First-principles data

formula  space group  system  theory  volume [Å³/atom]  expt.
La2O3  P6/mmm  -  r2SCAN  22.8  La2O3 (Ia-3): volume 18.62 Å³/atom (diffraction)
W4Se3Te5  Pm  -  rev-vdW-DF2  23.6  -
trigonal SnBi4Te7  P-3m1, No. 164  +0.75% biaxial strain parallel to (0001)  LDA  32.9  -
tetragonal SnSi2Ge3  I-4m2, No. 119  -  r2SCAN  23.6  -
rhombohedral ordered Ba0.5Sr0.5O  R-3m, No. 166  -1.2% biaxial strain parallel to (11-20)  rigid-ion Morse (force field)  18.5  -
orthorhombic Ba5Co17Si8  Amm2, No. 38  -  PBE  15.8  -
cubic TiNiSi  F-43m, No. 216  -  PBEsol  14.0  TiNiSi (Pnma): volume 13.19 Å³/atom (diffraction)
AlCu  P4/mmm  +0.75% biaxial strain in the (001) plane  PBEsol  13.1  unstrained AlCu (C2/m): volume 14.03 Å³/atom (diffraction)
Mn2TlO4  Pnma  -  PBE+U  13.6  -
Sc3AlN4  R-3m  -2% uniaxial strain along [11-20]  PET-OMAD-S (machine-learned potential)  10.3  -
orthorhombic TiNbGe4  F222, No. 22  -4.5% biaxial strain parallel to (001)  PBE  15.2  -
trigonal In6SbAs5  P3m1, No. 156  uniaxial strain ε = -3% along [0001]  PBEsol  28.8  -